Simulation summary

AlB2-type titanium diboride (P6/mmm, No. 191), P = 4.5 GPa | r²SCAN | volume: 8.4 Å3/atom; vs lab value: TiB2 (P6/mmm) at ambient pressure: volume 8.55 Å³/atom (diffraction)
NaCl (sodium chloride) | WC | volume: 22.3 Å3/atom; vs lab value: volume 22.42 Å³/atom (295 K, diffraction)
CdTe (cadmium telluride), ε_biax = -1% in the (001) plane | LAK | volume: 37.3 Å3/atom; vs lab value: unstrained CdTe (F-43m): volume 34.01 Å³/atom (diffraction)
Al3NP2 (P3m1, No. 156), ε_biax = +1.6% in the (11-20) plane | PBEsol+D3(BJ) | E(ε) − E(0): 5.564 meV/atom | average of the two in-plane principal stresses (tension taken as positive): 3.350 GPa
NbC (niobium carbide) (P-6m2, No. 187) | r²SCAN | lowest ω_opt(Γ) (< 0 if imaginary): 461.0 cm-1
BeTe (F-43m) | GGA-PBE | volume: 22.7 Å3/atom
Al (aluminum), -2% uniaxial deformation along [001] | r²SCAN | resistivity ρ at 300 K: 2.0 μΩ·cm; vs lab value: unstrained Al (Fm-3m): resistivity 2.65 μΩ cm (polycrystal, 293 K, handbook value)
strontium cadmium antimonide SrCd2Sb2 (P-3m1, No. 164) | AM05 (remark: doubtful) | density of electronic states g(E) within roughly 0.2 eV on either side of the Fermi level: 0.022 states/eV per atom
Ga2PSb (I-42d, No. 122) | PET-OMAD-S (machine-learned potential) | elastic constant C44: 50.15 GPa | polycrystalline Poisson's ratio ν (Hill average): 0.255 | Vickers hardness (empirical model): 5.607 GPa | longitudinal wave speed c_L in a polycrystal: 4.703 km s⁻¹ | v_t (polycrystal): 2.699 km s⁻¹ | elastic-constant Debye temperature T_D: 310.3 K
ZnSe (zinc selenide) | GGA-PBEsol | volume: 22.4 Å3/atom; vs lab value: volume 22.55 Å³/atom (diffraction)
CdHgSeTe (P3m1) | HSEsol | calculated energy band gap: 0.00 eV
ScInSi2O7 (C2, No. 5) | GGA-PBEsol | formation enthalpy: -2.81 eV/atom
Hf2ZrB6 (R-3m) | PET-OMAD-S (machine-learned potential) | formation enthalpy: -1.06 eV/atom
indium gold silver antimonide InAuAgSb (P3m1, No. 156) | DFT-LDA | density of electronic states g(E) within roughly 0.2 eV on either side of the Fermi level: 0.338 states/eV per atom | mean magnitude of the group velocity on the Fermi surface: 9.588 10⁵ m/s
hafnium tantalum nitride HfTaN2 (P-6m2, No. 187) | GGA-PBEsol | formation enthalpy: -1.54 eV/atom
antiperovskite Sr3NSb (Pm-3m), +2.4% biaxial strain in the (111) plane | GGA-PBEsol | unit-cell edge length a: 5.194 Å | ρ: 4.727 g/cc | average nearest-neighbor distance: 2.804 Å | d_min(N–first shell): 2.597 Å | distance from nitrogen to the furthest atom in its first coordination sphere: 2.597 Å | (111) out-of-plane strain: -1.083 %; vs lab value: unstrained Sr3NSb (Pm-3m): a = 5.173 Å (Guinier powder XRD)
ScGaN2 (P-4m2), on the lattice of ScAlN2 | WC | calculated energy band gap: 2.04 eV
zincblende SiGe, under biaxial strain of -2.4% in the (001) plane, other dimensions fixed | GFN1-xTB (tight binding) | lowest ω_opt(Γ) (< 0 if imaginary): 362.3 cm-1
ε-TiH2 (I4/mmm) | GGA-PBEsol | bulk modulus B_0: 151 GPa; vs lab value: bulk modulus 142 GPa (powder, synchrotron X-ray diffraction to 90 GPa)
O3-NaScO2 (R-3m, No. 166) | GGA-PBEsol (remark: without LO-TO splitting) | top zone-centre optical mode: 528 cm-1
magnesium mercury selenide Mg3HgSe4 (P-43m, No. 215) | PBE0@PBE | calculated direct gap E_g,dir: 3.033 eV
Hf2ZrC2N (P-3m1, No. 164) | r²SCAN | elastic constant C33: 496.8 GPa | elastic constant C44: 192.4 GPa | intraband plasma frequency ω_p (isotropic average): 5.282 eV | in-plane Drude plasma frequency: 5.831 eV | Drude plasma energy ħω_p along the c axis: 3.961 eV | directionally averaged resistivity–mean free path product: 16.44 10⁻¹⁶ Ω m²
Nb2AlC MAX phase, P = 6 GPa | r²SCAN | density of electronic states g(E) within roughly 0.2 eV on either side of the Fermi level: 0.347 states/eV per atom
half-Heusler ZrCoSb (F-43m, No. 216) | r²SCAN | calculated energy band gap: 1.21 eV
CsCl-type LaHg | GGA-PBEsol | elastic constant C44: 28.02 GPa | polycrystalline Poisson's ratio ν (Hill average): 0.368 | longitudinal wave speed c_L in a polycrystal: 2.853 km s⁻¹ | v_t (polycrystal): 1.302 km s⁻¹ | elastic-constant Debye temperature T_D: 143.4 K
hcp Y (P63/mmc) | GGA-PBEsol (remark: doubtful) | resistivity ρ at 300 K: 49.7 μΩ·cm; vs lab value: resistivity 59.6 μΩ cm (hcp, 298 K)
defect chalcopyrite mercury gallium selenide | r2SCAN+D3(BJ) | hole conductivity effective mass (directional harmonic mean): 0.291 mₑ
hcp magnesium | GGA-PBEsol | volume: 22.5 Å3/atom; vs lab value: volume 23.24 Å³/atom (diffraction)
intermetallic WMo (P4/nmm, No. 129) | DFT-LDA | density of electronic states g(E) within roughly 0.2 eV on either side of the Fermi level: 0.521 states/eV per atom | mean magnitude of the group velocity on the Fermi surface: 5.213 10⁵ m/s
GaBAs2 (R-3m, No. 166) | GGA-PBEsol | density of electronic states g(E) within roughly 0.2 eV on either side of the Fermi level: 0.355 states/eV per atom | mean magnitude of the group velocity on the Fermi surface: 10.13 10⁵ m/s
B4 magnesium selenide, ε_biax = -1% in the (0001) plane | GGA-PBEsol | hole conductivity effective mass (directional harmonic mean): 0.540 mₑ | E(ε) − E(0): 1.259 meV/atom | average of the two in-plane principal stresses (tension taken as positive): -0.753 GPa
Al2PSb (P-4m2, No. 115), P = 2 GPa | GGA-PBE | volume: 24.4 Å3/atom